| formula | space group | system | functional | remark | result | measured |
|---|---|---|---|---|---|---|
| strontium niobium nitride Sr₂NbN₃ | C2/c | +2% biaxial strain in the (001) plane, other dimensions held | HSE | - | calculated direct band gap 3.458 eV; strain energy 7.017 meV/atom; mean in-plane normal stress in the tension-positive convention 3.275 GPa | - |
| NOClF₄ | I4cm | at 2 GPa | GLLB-SC | - | calculated direct band gap 3.943 eV | - |
| Ga7AlSe5S3 | P3m1 | +2.25% shear strain between [1-100] and [11-20] | HSE06+D3 | - | calculated direct band gap 2.280 eV; strain energy 1.564 meV/atom; shear stress 0.899 GPa | - |
| Al₄InP₂Sb₃ | Imm2 | -0.75% uniaxial strain along [001] | HSE | - | calculated direct band gap 1.400 eV; strain energy 0.304 meV/atom; uniaxial stress (tension positive) -0.489 GPa | - |
| copper niobium oxide CuNbO₃ | C2/m | +1.5% uniaxial strain along [100] | DD-r2SCANH | - | calculated direct band gap 2.620 eV | unstrained CuNbO3 (C2/m): smallest direct gap = 2.09 eV (powder, diffuse reflectance) |
| Ca4TiN4 | P-1 | -3% uniaxial strain along [001], other dimensions held | r²SCAN | - | calculated direct band gap 2.135 eV | - |
| Cd₄HgS₄Te | Cm | +1.6% biaxial strain in the (001) plane | GLLB-SC | - | calculated direct band gap 0.858 eV | - |
| copper zirconium sulfide Cu₂ZrS₃ | Cc | - | GGA-PBEsol | - | calculated direct band gap 0.981 eV | - |
| indium gallium aluminum oxide In₂GaAlO₆ | Cm | - | PBE0@PBE | - | calculated direct band gap 4.235 eV | - |
| BaCuPS₄ | I4̄ | +3% biaxial strain in the (001) plane | LDA | - | calculated direct band gap 2.121 eV | - |
| lead cadmium selenide Pb₅CdSe₆ | P3̄m1 | at 2 GPa | HSE | - | calculated direct band gap 0.751 eV | - |
| ZrP₂O₆H₂ | P3̄m1 | - | LDA | - | calculated direct band gap 4.298 eV | - |
| Ga8As7Sb | I-42m | - | HSE | - | calculated direct band gap 1.143 eV | - |
| barium magnesium oxide BaMg₂O₃ | Immm | - | SCAN0 | - | calculated direct band gap 6.044 eV | - |
| α-WSnO₄ | - | +4.5% shear strain between [001] and [100] | HSEsol | - | calculated direct band gap 2.260 eV | unstrained WSnO4 (β, P213): optical gap = 2.91 eV (powder, microcubes) |
| AgBC₄P₄ | P4̄3m | - | GW (G₀W₀@HSE06) | - | calculated direct band gap 5.617 eV; median optical transition energy 7.515 eV | - |
| Ce2HfO6 | P-3m1 | - | GGA-PBEsol | - | calculated direct band gap 1.751 eV | - |
| Sr4Li3AgTe4F4 | I-42m | -2% uniaxial strain along [110] | CAM-B3LYP | - | calculated direct band gap 6.075 eV | - |
| ordered Ga₀.₈₇₅Al₀.₁₂₅Te | P3m1 | on the lattice of Ga7AlSe8 | r2SCAN+D3(BJ) | - | calculated direct band gap 2.372 eV | - |
| Cs4Ca2Cl4IBr3 | Amm2 | -1% uniaxial strain along [010] | LDA | - | calculated direct band gap 4.121 eV | - |
| VS2H | R3m | +2% uniaxial strain along [1-100] | HSE06+D3 | - | calculated direct band gap 2.902 eV; directionally averaged hole effective mass (harmonic mean) 1.258 mₑ; strain energy 3.260 meV/atom; uniaxial stress (tension positive) 3.987 GPa | - |
| Sn2WMoS8 | P3m1 | -1.5% uniaxial strain along [1-100] | r2SCAN0 | doubtful: the step to a band edge, which was taken from another method's bands, may not hold here | calculated direct band gap 2.327 eV | - |
| urea (CH₄N₂O) | P4̄2₁m | at 6 GPa | HSE06+D3 | - | calculated direct band gap 6.986 eV; directionally averaged hole effective mass (harmonic mean) 4.301 mₑ | CH4N2O (P-421m) at ambient pressure: optical gap = 6.18 eV (optical data) |
| FrKNaSb | P-3m1 | - | B1WC | - | calculated direct band gap 0.985 eV | - |